Calculated properties

With DFT (PBEsol), we obtain for HfSnO3 in Pm-3m, No. 221 a lowest optical phonon at the zone centre (negative if imaginary) of -173.0 cm⁻¹, a mean electronic relative permittivity of 7.557, a long-wavelength refractive index (mean over directions) of 2.749 and a birefringence (extraordinary less ordinary index) of 0.000.
Calculations on Ge2Si in Fm-3m, No. 225 with PET-OMat-S (machine-learned potential) yield a volume of 19 Å³/atom.
When unstrained MgCl2 (P-3m1) is measured, the volume is 22.68 Å³/atom (diffraction). With DFT-LDA, we obtain for β-MgCl2 in P-3m1, No. 164 ((0001) biaxial strain, ε = +1.5%) a volume of 21 Å³/atom.
With DFT (PBE), we obtain for ordered Sn0.375Si0.125Ge0.5 in P3m1, No. 156 ((11-20) biaxial strain, ε = -1.5%) a strain normal to the (11-20) plane of 1.517 %.
With r2SCAN+rVV10, we obtain for Sb2STe2 in R3m, No. 160 ((0001) biaxial strain, ε = +0.5%) (remark: doubtful: the k-points may have missed a band edge, or a crossing of bands) a calculated band gap of 0.4 eV.
Calculations on SnIn in Fd-3m with DFT (PBE) (remark: doubtful: the k-mesh, or the interpolation on it, may be too coarse) yield a density of states within about 0.4 eV of the Fermi level of 0.466 states/eV per atom.
Calculations on a two-dimensional (2D) nanosheet of VTe2 with r2SCAN meta-GGA (remark: doubtful) yield a work function of 5.0 eV.
Calculations on Ga2NSb in P3m1, No. 156 (lattice parameters set to Ga2NAs values) with DFT (PBE) yield a mean distance to the nearest neighbour of 2.164 Å and a mean distance from the Sb site to its 4 nearest neighbours of 2.516 Å.
With PET-OMat-S (machine-learned potential), we obtain for SrPbSn2Se6 in P4/mmm a lowest optical phonon at the zone centre (negative if imaginary) of -83.71 cm⁻¹.
Experiment gives SnS (Pnma) a band gap of 1.07 eV (orthorhombic, ceramic). Calculations on SnS in Pnma, No. 62 with PBE0 yield a calculated band gap of 1.7 eV.
With DFT (PBEsol), we obtain for a two-dimensional (2D) nanosheet of W2HfS3Se3 (+1.5% equibiaxial in-plane strain) (remark: doubtful) an electron affinity of 5.4 eV.
Calculations on ScB5P6 in P-62m, No. 189 with GFN1-xTB (tight binding) yield a lowest optical phonon at the zone centre (negative if imaginary) of -337.6 cm⁻¹.
With rSCAN, we obtain for GaBP2 in R3m, No. 160 a lowest optical phonon at the zone centre (negative if imaginary) of 133.2 cm⁻¹.
Calculations on Ga2GeSiO7 in Cm, No. 8 with MACE-MPA-0 (machine-learned potential) (remark: without LO-TO splitting) yield a highest zone-center phonon of 1001 cm-1.
Calculations on TaHfSi2 in Pmmm, No. 47 with DFT (PBE) yield a density of states within about 0.2 eV of the Fermi level of 0.511 states/eV per atom.
Calculations on NiMn2SnO6 in R3 with DFT (PBE) yield a lattice constant a of 5.184 Å, a lattice constant c of 13.94 Å, a density of 5.885 g/cm³, a mean distance to the nearest neighbour of 1.997 Å, a shortest distance from O to its first shell of neighbours of 1.957 Å and a longest distance from O to its first shell of neighbours of 2.180 Å.